DFT results

compound & space group & case & experiment & theory & remark & result \\
\hline
SnGeSi10 & Cm & +1.5% shear strain between [001] and [010] & - & GFN1-xTB (tight binding) & - & strain-induced change in total energy 0.665 meV/atom; shear stress σ$_s$ 0.626 GPa \\
SnInAgCu & P3m1 & (10$\bar{1}$0)-plane biaxial strain: +3% & - & LDA & - & density of states N(E) averaged over approximately E$_F$ ± 0.2 eV 0.368 states/eV per atom; average v$_F$ 9.594 10⁵ m/s; strain-induced change in total energy 12.75 meV/atom; avg. in-plane stress (+ = tension) 3.272 GPa \\
Ga$_2$PAs & Pm & - & Ga2PAs (alloy, F-43m): band gap = 2.0 eV (300 K) & PBE0 & - & theoretical E$_g$ 2.63 eV \\
wurtzite AlN & P6$_3$mc & +1.5% [11$\bar{2}$0] uniaxial strain, lateral dimensions fixed & - & PBEsol & - & strain-induced change in total energy 2.646 meV/atom; uniaxial stress σ (positive in tension) 5.518 GPa \\
AlOs$_2$V & Fm$\bar{3}$m & - & - & PBEsol & doubtful & E$_f$ -0.42 eV atom⁻¹ \\
h-BN & P6$_3$/mmc & under 2 GPa pressure & BN (P63/mmc) at ambient pressure: volume = 9.04 Å³/atom (diffraction) & r2SCAN+rVV10 & - & cell volume per atom 8.5 Å³ per atom \\
ScGe2SbTe5 & P3m1 & - & - & rVV10 & - & E$_f$ -0.40 eV atom⁻¹ \\
B2 AlSc & - & - & - & rev-vdW-DF2 & - & E$_f$ -0.47 eV atom⁻¹ \\